Computed values

In the lab, PtAs2 (Pa-3) shows a = 5.975 Å (cubic pyrite, powder X-ray diffraction refinement). With r2SCAN0, we obtain for sperrylite (platinum diarsenide) a lattice constant a of 5.954 Å.
Measurements on Zr2InC (P63/mmc) find a bulk modulus of 127 GPa (MAX phase). Calculations on Zr2InC MAX phase with PET-OMAD, Reuss's bound at 300 K, on a structure that the potential relaxed and DFT didn't yield a bulk modulus of 108 GPa.
Measurements on SmCrO3 (Pm-3m) find a volume of 11.50 Å³/atom (diffraction). With PBEsol, we obtain for orthorhombic samarium chromite a cell volume per atom of 11.0 Å³ per atom.
Measurements on C2 Lu1 Ni1 (monoclinic CDW superstructure, Cm) find a Debye temperature of 500 K (single crystal, calorimetric, low temperature specific heat). Calculations on C2 Lu1 Ni1 (#38) with r2SCAN yield a v_L of 5.88 km/s, a shear wave velocity of 3.42 km/s and a characteristic Debye temperature Θ of 496 K.
Calculations on KSb5S8 (Pc) with PBE+D3 yield a formation energy per atom of -0.45 eV atom⁻¹.
Calculations on Ba1 Nd2 O10 Ti3 (#11) with r2SCAN (remark: it relaxed far from the starting structure) yield a clamped-ion dielectric permittivity ε(∞) of 4.89.
Experimentally, HfPdSn (F-43m) has a = 6.299 Å (diffraction). Calculations on half-Heusler HfPdSn with MS2 yield a lattice constant a of 6.281 Å.
With HSE06, we obtain for orthorhombic barium orthosilicate (#62) a theoretical direct band gap of 6.42 eV.